DFT results

| Compound | Symmetry | Theory | Mean atomic volume [A^3/atom] | experimental value |
|---|---|---|---|---|
| H$_2$MnO$_2$ | C2/m | vdW-DF-C09 | 8.2 | H2MnO2 (P-3m1): volume 8.20 Å³/atom (300 K, diffraction) |
| Nb$_2$Se$_3$ | P2$_1$/m | DFT-HSE06 | 20.1 | volume 20.02 Å³/atom (diffraction) |